DFT results

r²SCAN+rVV10 run on cubic CaS(100) on a tetragonal NdOCl(001) substrate, fit 2 finished: work of separation = 0.246 J/m^2, minimum distance across the interface d_min = 3.34 Å, interface dipole (ID) = 0.137 eV
r²SCAN+rVV10 run on cubic CaO(100) on a cubic CdTe(110) substrate, fit 2 finished: work of separation = 0.317 J/m^2, minimum distance across the interface d_min = 2.23 Å, interface dipole (ID) = -1.15 eV
HSE06 with spin–orbit coupling run on junction between Ge and GaAs₁₋ₓSbₓ (x = 0.125), coherently strained to (110)-oriented GaAs (remark: this method failed a lab check: barrier for electrons) finished: electron barrier from Ge into GaAs₀.₈₇₅Sb₀.₁₂₅ = -0.00355 eV
r²SCAN+rVV10 run on P63mc GaN(10-10) on Cmc21 Si2N2O(110) finished: work of separation = 1.64 J/m^2, minimum distance across the interface d_min = 1.83 Å, interface dipole (ID) = -0.949 eV
r²SCAN+rVV10 run on Fm-3m MgO(100) on C2/c Li3TaO4(001) finished: work of separation = 2.24 J/m^2, minimum distance across the interface d_min = 2.03 Å, interface dipole (ID) = -0.795 eV
DFT-r2SCAN run on O1 Ta1 Ti3 in Pm3̄m, no. 221 finished: cell volume per atom = 14.4 A^3/atom
DFT-r2SCAN run on O12 Sr3 Ta4 in Im3̄, no. 204 finished: in-plane strain for the best simple symmetry-conserving match to (111)-oriented SrTiO₃ = 2.2 %
DFT-r2SCAN run on B2 C1 Ta3 in Cmmm, no. 65, partner: Cu(111) finished: r2SCAN work of adhesion to Cu(111) = 2.80 J/m^2, wetting ratio Wad/2γ with Cu(111) (r²SCAN) = 0.89, specific interfacial energy in contact with copper (111) using the r2SCAN functional = 0.58 J/m^2
r²SCAN+rVV10 run on TiSe₂ contact to WSe₂ monolayer finished: unrelaxed work of separation W_sep = 0.285 J/m^2, interface distance d = 3.46 Å, WF of the contact = 5.52 eV, VL shift on addition of the two-dimensional layer = -0.245 eV
HSE06 with spin–orbit coupling run on junction between In₀.₁₈₇₅Ga₀.₈₁₂₅As₀.₅₆₂₅P₀.₄₃₇₅ and InₓAl₁₋ₓAs (x = 0.125), coherently strained to (001)-oriented GaAs finished: electron barrier from In₀.₁₈₇₅Ga₀.₈₁₂₅As₀.₅₆₂₅P₀.₄₃₇₅ into In₀.₁₂₅Al₀.₈₇₅As = 0.0910 eV, hole barrier from In₀.₁₈₇₅Ga₀.₈₁₂₅As₀.₅₆₂₅P₀.₄₃₇₅ into In₀.₁₂₅Al₀.₈₇₅As = 0.255 eV, calculated energy gap of In₀.₁₈₇₅Ga₀.₈₁₂₅As₀.₅₆₂₅P₀.₄₃₇₅ = 1.52 eV, calculated energy gap of In₀.₁₂₅Al₀.₈₇₅As = 1.87 eV
DFT-r2SCAN run on a-SiO₂/a-HfO₂ (oxide layer: 50% Ba + 50% Ho) (remark: a learned potential made the glass) finished: extra thickness = 2.82 Å, energy per cation relative to the crystalline oxide = -0.800 eV
r²SCAN+rVV10 run on hexagonal NiAs(101̄0) on a cubic NaCl(100) substrate (remark: this method failed a lab check: work of separation) finished: work of separation = 0.260 J/m^2
r²SCAN+rVV10 with HSE06 band edges run on film of trigonal SiO₂(101̄0) on rhombohedral IrF₃(011̄2) finished: hole barrier from SiO₂ into IrF₃ = -2.88 eV, electron barrier from IrF₃ into SiO₂ = 1.75 eV
r²SCAN+rVV10 with HSE06 band edges run on F-43m CdS(110) on P21/c As2S3(010) finished: hole barrier from CdS into As₂S₃ = 0.161 eV, electron barrier from As₂S₃ into CdS = -0.434 eV
r²SCAN+rVV10 run on orthorhombic CaTiO₃(100) on an orthorhombic Si₂N₂O(110) substrate finished: work of separation = 1.56 J/m^2, minimum distance across the interface d_min = 1.67 Å, interface dipole (ID) = -1.12 eV
r²SCAN+rVV10 run on Pm-3m TbZn(110) on Pmc21 AlGaN2(100) [wurtzite (11-20)] finished: minimum distance across the interface d_min = 2.17 Å, interface dipole (ID) = -0.850 eV
HSE06 with spin–orbit coupling run on InAs0.875Sb0.125/In0.1875Al0.8125As0.6875Sb0.3125 on InAs(001) finished: electron barrier from InAs₀.₈₇₅Sb₀.₁₂₅ into In₀.₁₈₇₅Al₀.₈₁₂₅As₀.₆₈₇₅Sb₀.₃₁₂₅ = 1.09 eV, hole barrier from InAs₀.₈₇₅Sb₀.₁₂₅ into In₀.₁₈₇₅Al₀.₈₁₂₅As₀.₆₈₇₅Sb₀.₃₁₂₅ = 0.132 eV, calculated energy gap of InAs₀.₈₇₅Sb₀.₁₂₅ = 0.136 eV, calculated energy gap of In₀.₁₈₇₅Al₀.₈₁₂₅As₀.₆₈₇₅Sb₀.₃₁₂₅ = 1.36 eV
r²SCAN+rVV10 run on orthorhombic Y₄C₅(010) on a cubic C(110) substrate, fit 3 finished: minimum distance across the interface d_min = 1.48 Å
r²SCAN+rVV10 with HSE06 band edges run on 2D heterostructure PtSSe/HfS₂ (remark: this method failed a lab check: barrier for holes) finished: hole barrier from HfS₂ into PtSSe = -0.820 eV
r²SCAN+rVV10 with HSE06 band edges run on ZrS2 on Mo0.25W0.75Se2 (remark: this method failed a lab check: barrier for holes) finished: hole barrier from Mo₀.₂₅W₀.₇₅Se₂ into ZrS₂ = 1.58 eV
r²SCAN+rVV10 with HSE06 band edges run on film of trigonal SnS₂(0001) on rhombohedral Sb₂Te₃(0001) finished: hole barrier from SnS₂ into Sb₂Te₃ = -2.08 eV, electron barrier from Sb₂Te₃ into SnS₂ = -0.00623 eV
r²SCAN+rVV10 with HSE06 band edges run on film of orthorhombic RuP₂(010) on orthorhombic Sr₂Sn(001) finished: hole barrier from RuP₂ into Sr₂Sn = -0.948 eV, electron barrier from Sr₂Sn into RuP₂ = -0.430 eV
r²SCAN+rVV10 with HSE06 band edges run on Fm-3m PbF2(111) on P-31m InSiTe3(0001) finished: hole barrier from PbF₂ into InSiTe₃ = -2.11 eV, electron barrier from InSiTe₃ into PbF₂ = 2.45 eV
DFT-r2SCAN run on B1 Fe1 in I4₁/amd, no. 141 finished: cell volume per atom = 8.2 A^3/atom; vs lab value: B1 Fe1 (Pnma): volume 8.23 Å³/atom (300 K, diffraction)